Simulation summary

r2SCAN run on In2GaAl2P5 (I-4m2, no. 119) finished: lattice constant a = 3.982 angstrom, cell parameter along the c axis = 28.30 angstrom, mass per unit volume = 3.761 g cm⁻³, mean distance to the closest neighbouring atom = 2.414 angstrom
HSE06+D3 run on epsilon-InSe (P-6m2, no. 187) finished: lattice constant a = 4.028 angstrom, cell parameter along the c axis = 17.11 angstrom, mass per unit volume = 5.352 g cm⁻³, mean distance to the closest neighbouring atom = 2.640 angstrom, minimum first-shell distance around Se = 2.639 angstrom, longest center-to-vertex distance in the Se coordination polyhedron = 2.640 angstrom; vs observed: a = 4.005, c = 16.64 Å (X-ray diffraction); InSe (phase not stated): density = 5.55 g/cm³
r2SCAN run on V3Pd2 (I4/mmm) finished: lattice constant a = 2.972 angstrom, cell parameter along the c axis = 15.73 angstrom, mass per unit volume = 8.741 g cm⁻³, mean distance to the closest neighbouring atom = 2.566 angstrom, mean interatomic distance between vanadium and its 8 nearest neighbouring atoms = 2.563 angstrom
HSE06 run on AlBiO3 (C2/m, no. 12), (001) biaxial strain, ε = -1% finished: lattice constant a = 9.570 angstrom, cell parameter along the b axis = 3.851 angstrom, cell parameter along the c axis = 6.636 angstrom, mass per unit volume = 7.808 g cm⁻³, mean distance to the closest neighbouring atom = 1.927 angstrom, minimum first-shell distance around O = 1.874 angstrom; vs observed: unstrained AlBiO3 (perovskite, R3c): density = 8.201 g/cm³ (from unit-cell volume)
r2SCAN run on Ba2MgIn3 (Cm, no. 8), at p = 2 GPa finished: lattice constant a = 12.04 angstrom, cell parameter along the b axis = 5.155 angstrom, cell parameter along the c axis = 8.504 angstrom, mass per unit volume = 5.700 g cm⁻³, mean distance to the closest neighbouring atom = 3.157 angstrom, minimum first-shell distance around Ba = 3.518 angstrom
r2SCAN run on MoZn3 (Pm-3m, no. 221) finished: lattice constant a = 3.825 angstrom, mass per unit volume = 8.665 g cm⁻³, mean distance to the closest neighbouring atom = 2.705 angstrom
r2SCAN run on TaPt2 (Cmcm, no. 63) finished: lattice constant a = 8.440 angstrom, cell parameter along the b axis = 4.808 angstrom, cell parameter along the c axis = 4.765 angstrom, mass per unit volume = 19.62 g cm⁻³, mean distance to the closest neighbouring atom = 2.718 angstrom; vs observed: a = 8.403, b = 4.785, c = 4.744 Å (diffraction, on the paper's own axes)
r2SCAN run on TiAsTe (C2/m, no. 12) finished: lattice constant a = 6.380 angstrom, cell parameter along the b axis = 12.86 angstrom, cell parameter along the c axis = 3.595 angstrom, mass per unit volume = 6.825 g cm⁻³, mean distance to the closest neighbouring atom = 2.720 angstrom, mean interatomic distance between tellurium and its 4 nearest neighbouring atoms = 2.870 angstrom
r2SCAN run on MgRh5 (R32, no. 155), at p = 12 GPa finished: lattice constant a = 4.649 angstrom, cell parameter along the c axis = 12.86 angstrom, mass per unit volume = 11.15 g cm⁻³, mean distance to the closest neighbouring atom = 2.616 angstrom, minimum first-shell distance around Mg = 2.645 angstrom, longest center-to-vertex distance in the Mg coordination polyhedron = 2.684 angstrom
r2SCAN run on Ag4SnSb (P4/mmm, no. 123) finished: lattice constant a = 3.783 angstrom, cell parameter along the c axis = 8.544 angstrom, mass per unit volume = 9.126 g cm⁻³, mean distance to the closest neighbouring atom = 2.837 angstrom
r²SCAN+D3(BJ) run on Ga2AlTe3 (C2/m), +2.4% uniaxial strain along [010] finished: lattice constant a = 17.52 angstrom, cell parameter along the b axis = 4.190 angstrom, cell parameter along the c axis = 10.64 angstrom, mass per unit volume = 4.877 g cm⁻³, mean distance to the closest neighbouring atom = 2.554 angstrom, minimum first-shell distance around Al = 2.464 angstrom
r²SCAN+rVV10 run on InBr2Cl (P1, no. 1) finished: lattice constant a = 6.572 angstrom, cell parameter along the b axis = 6.634 angstrom, cell parameter along the c axis = 7.295 angstrom, mass per unit volume = 4.371 g cm⁻³, mean distance to the closest neighbouring atom = 2.612 angstrom
r2SCAN run on SrCaSeTe (R3m) finished: lattice constant a = 4.471 angstrom, cell parameter along the c axis = 22.00 angstrom, mass per unit volume = 4.372 g cm⁻³, mean distance to the closest neighbouring atom = 3.109 angstrom
HSE06 run on CdHgZn2Se4 (P-42m, no. 111) finished: lattice constant a = 5.901 angstrom, cell parameter along the c axis = 5.981 angstrom, mass per unit volume = 6.056 g cm⁻³, mean distance to the closest neighbouring atom = 2.529 angstrom, mean interatomic distance between selenium and its 4 nearest neighbouring atoms = 2.569 angstrom
r2SCAN run on Sr2AuO2Cl (R-3m) finished: lattice constant a = 4.052 angstrom, cell parameter along the c axis = 28.21 angstrom, mass per unit volume = 5.461 g cm⁻³, mean distance to the closest neighbouring atom = 2.334 angstrom
r2SCAN run on In2SnS (I-42d, no. 122) finished: lattice constant a = 6.233 angstrom, cell parameter along the c axis = 12.79 angstrom, mass per unit volume = 5.085 g cm⁻³, mean distance to the closest neighbouring atom = 2.694 angstrom, minimum first-shell distance around S = 2.665 angstrom, longest center-to-vertex distance in the S coordination polyhedron = 2.665 angstrom
HSE06 run on β-HfMo2O8 (C2/c), +1% biaxial strain in the (001) plane finished: lattice constant a = 11.45 angstrom, cell parameter along the b axis = 8.094 angstrom, cell parameter along the c axis = 7.456 angstrom, mass per unit volume = 5.713 g cm⁻³, mean distance to the closest neighbouring atom = 1.817 angstrom, minimum first-shell distance around Hf = 2.134 angstrom; vs observed: HfMo2O8 (C2/c): a = 11.414, b = 7.91, c = 7.439 Å (powder X-ray diffraction, on the paper's own axes)
r2SCAN run on AgAlO2 (Pna21) finished: lattice constant a = 5.393 angstrom, cell parameter along the b axis = 6.970 angstrom, cell parameter along the c axis = 5.418 angstrom, mass per unit volume = 5.441 g cm⁻³, mean distance to the closest neighbouring atom = 1.904 angstrom, minimum first-shell distance around O = 1.755 angstrom; vs observed: a = 5.431, b = 6.98, c = 5.375 Å (diffraction, on the paper's own axes)
r2SCAN run on W2MoGeC4 (P3m1, no. 156), (11-20) biaxial strain, ε = -0.5% finished: lattice constant a = 3.167 angstrom, cell parameter along the c axis = 11.47 angstrom, mass per unit volume = 9.685 g cm⁻³, mean distance to the closest neighbouring atom = 1.986 angstrom, minimum first-shell distance around C = 1.941 angstrom, longest center-to-vertex distance in the C coordination polyhedron = 2.088 angstrom
r2SCAN run on MnGaSi (I4/mmm, no. 139), (001) biaxial strain, ε = -1% finished: lattice constant a = 2.911 angstrom, cell parameter along the c axis = 18.44 angstrom, mass per unit volume = 6.490 g cm⁻³, mean distance to the closest neighbouring atom = 2.386 angstrom, minimum first-shell distance around Si = 2.317 angstrom, longest center-to-vertex distance in the Si coordination polyhedron = 2.911 angstrom
r2SCAN run on SrHgSn (P63mc, no. 186) finished: lattice constant a = 4.929 angstrom, cell parameter along the c axis = 8.357 angstrom, mass per unit volume = 7.685 g cm⁻³, mean distance to the closest neighbouring atom = 3.053 angstrom
r2SCAN run on Zn2TaN3 (Cmc21, no. 36) finished: lattice constant a = 9.798 angstrom, cell parameter along the b axis = 5.733 angstrom, cell parameter along the c axis = 5.376 angstrom, mass per unit volume = 7.780 g cm⁻³, mean distance to the closest neighbouring atom = 1.958 angstrom, mean interatomic distance between tantalum and its 4 nearest neighbouring atoms = 1.948 angstrom
PBEsol run on Mg2Ag3Sn (C2/m, no. 12) (remark: doubtful: the cells may differ in a second way, such as a distortion that only some of them made, so their differences needn't come from the stated change) finished: lattice constant a = 7.939 angstrom, cell parameter along the b axis = 4.804 angstrom, cell parameter along the c axis = 5.861 angstrom, mean distance to the closest neighbouring atom = 2.849 angstrom
HSE06 run on Bi2S3 (R-3c, no. 167), ε_[0001] = -0.8%, uniaxial finished: lattice constant a = 7.251 angstrom, cell parameter along the c axis = 18.38 angstrom, mass per unit volume = 6.120 g cm⁻³, mean distance to the closest neighbouring atom = 2.740 angstrom, minimum first-shell distance around Bi = 2.740 angstrom, longest center-to-vertex distance in the Bi coordination polyhedron = 2.901 angstrom; vs observed: unstrained Bi2S3 (bismuthinite, Pnma): density = 6.8 g/cm³ (specific gravity of mineral)